MoCr3B4 (space group Amm2); GGA-PBE (remark: doubtful: it includes the strain energy of another functional's geometry); formation energy -0.5 eV/atom
Mg5Pb (space group P-62m), (10-10) slab, 9.6 Å thick film; GGA-PBEsol; calculated band gap 0.0 eV
Ag2InSn (space group P21/m), (010) slab, 4.9 Å thick film; GGA-PBEsol; mean distance to the nearest neighbour 2.863 Å; distance between the film's outermost nuclei 2.890 Å; shortest distance between two atoms 2.852 Å
2H-GaSb, (11-20) slab, 4.4 Å thick film; SevenNet-0 (machine-learned potential); surface energy 0.3 J/m2
TiRuO4 (space group Cmmm), (010) slab, 9.9 Å thick film; HSE06 hybrid DFT (remark: doubtful: this k-mesh is coarse for a metal); work function 6.0 eV
GaAl4As3Sb2 (space group Cm), Sn substituting for Sb (site 1 of 2), 1 in 6; HSE06 hybrid DFT (remark: doubtful); net spin moment of the cell 0.000 μB; largest spin moment on one atom 0.000 μB
SnGe2SeTe2 (space group P3m1); GGA-PBE; lowest optical phonon at the zone centre (negative if imaginary) 47.55 cm⁻¹
In3PSb2 (space group P3m1), (11-20) slab, 4.5 Å thick film; GGA-PBEsol; mean distance to the nearest neighbour 2.640 Å; distance between the film's outermost nuclei 3.133 Å; shortest distance between two atoms 2.493 Å
Bi2Sb2SeS5, sheet; PBE0@PBE; calculated band gap 1.9 eV
Cu3Ti-type Cu3Sn, (100) slab, 8.5 Å thick film; PBEsol+D3(BJ); work function 4.7 eV
Sc2Te3 (space group R-3m), sheet, thickness 1 layer; PBE+D3(BJ); electron effective mass 0.45 m_e
BN (space group P-6m2), sheet, 1 layer; rVV10; mean distance to the nearest neighbour 1.452 Å; height between the outermost atoms 0.000 Å; lattice constant a 2.516 Å
Cs2Se (space group Pnma), neutral cesium vacancy (V_Cs) (3-fold site), 24 atoms/cell; r2SCAN meta-GGA; mean outward shift of the defect site's first shell of neighbours 0.263 Å; largest shift of a host atom 0.374 Å
Ti2CO (space group R-3m), nitrogen dopant on an oxygen site (N_O), 1 out of 7; SevenNet-l3i5 (machine-learned potential); substitution energy 1.6 eV
Mo (space group Im-3m), (110) surface, 6.6 Å film; GGA-PBE; calculated band gap 0.0 eV [expt.: bulk Mo (Im-3m): band gap = 0 eV (a metal, no gap)]
spinel ZnSc2S4; r2SCAN meta-GGA; calculated band gap 0.9 eV [expt.: band gap = 2.07 eV (powder, diffuse reflectance)]
TaW (space group Cmm2), (010) slab, 4.6 Å thick film; GGA-PBEsol; work function 4.7 eV
InSbTe3 (space group P-1), Pb substituting for In, 1 in 6; DFT-LDA (remark: doubtful); density of states within about 0.4 eV of the Fermi level 0.308 states/eV per atom
Ga4Se3S, sheet; GGA-PBEsol; calculated widest gap near the Fermi level 2.128 eV; calculated gap between filled and empty levels 2.128 eV
FeS, lithium dopant on an iron site (Li_Fe) in a sheet, 5.56% Li-doped; r2SCAN meta-GGA; density of states within about 0.4 eV of the Fermi level 0.483 states/eV per atom
Sb6STe8 (space group C2/m); PET-OMat-S+D3(BJ) (machine-learned potential); lowest optical phonon at the zone centre (negative if imaginary) 35.15 cm⁻¹
TlAgAl2F8 (space group I4/mmm); GGA-PBE; calculated band gap 3.0 eV
rock salt CdS (space group Fm-3m), phosphorus dopant on a sulfur site (P_S), 1 out of 16; GGA-PBE; calculated gap between filled and empty levels 0.000 eV
Li2ScNbS4 (space group P2/m); WC; density of states within about 0.4 eV of the Fermi level 0.381 states/eV per atom
AlIn3Sb3N (space group R3m); MACE-MPA-0 (machine-learned potential); volume 28 Å³/atom
CoPdNi6Ge4Si4 (space group Cm); GGA-PBE; formation energy -0.4 eV/atom
SnGeSb4Te8 (space group P2/m), sheet, thickness 1 layer; rev-vdW-DF2; mean distance to the nearest neighbour 3.018 Å; height between the outermost atoms 11.07 Å; lattice constant a 4.300 Å; lattice constant b 7.466 Å
HfSSe (space group P-3m1); PBE0; calculated widest gap near the Fermi level 1.728 eV; calculated gap between filled and empty levels 1.728 eV
Ti4Ni4SiGe3 (space group P-43m); r²SCAN+rVV10 (remark: doubtful: it includes the strain energy of another functional's geometry); energy of mixing from TiNiSi and TiNiGe in the F-43m structure -0.348 meV/atom
SiGe2 (space group C2221); GFN1-xTB (tight binding); energy of mixing from Ge and Si in the P43212 structure -43.76 meV/atom
alpha-quartz SiO2; GGA-PBEsol; formation energy -2.8 eV/atom [expt.: formation enthalpy = -910.94 kJ/mol, or -3.1471 eV/atom (alpha quartz)]
TlBiTe2, (11-20) film, roughly 11 Å in thickness, outermost Bi sites occupied by Sc; GGA-PBEsol; electron affinity 4.1 eV